DFT results

tetragonal ordered Hf0.5Zr0.5O2 (space group P-4m2), -1.5% isotropic strain within the (001) plane by rev-vdW-DF2 (remark: without LO-TO splitting) => highest-frequency Γ mode without LO–TO splitting 693 cm-1
trigonal CoAg2Al (space group P3m1) by DFT-r2SCAN (remark: doubtful) => magnetic moment 0.34 Bohr magnetons per atom
cubic ordered CaZr0.5Hf0.5O3 (space group Fm-3m) by HSE06@PBE => calculated direct band gap 5.394 eV
cubic V6Fe4Al2B (space group Fd-3m) by DFT-PBE => cell volume per atom 12.2 Å^3/atom
orthorhombic Ti3NbCo12 (space group Cmmm), P = 5 GPa by DFT-PBEsol => cell volume per atom 10.9 Å^3/atom
rhombohedral ReAg2Cl6 (space group R-3), -2.4% isotropic strain within the (0001) plane by HSE06@PBE => magnetic moment 0.33 Bohr magnetons per atom
tetragonal TiCo (space group P4/nmm) by DFT-PBEsol => ΔHf -0.16 eV/atom [experiment: TiCo (Pm-3m): formation enthalpy = -82.6 kJ/mol (298 K, direct synthesis calorimetry)]
ordered Sc2S1.5Se1.5, sheet by WC => ionization potential (IP) 6.50 eV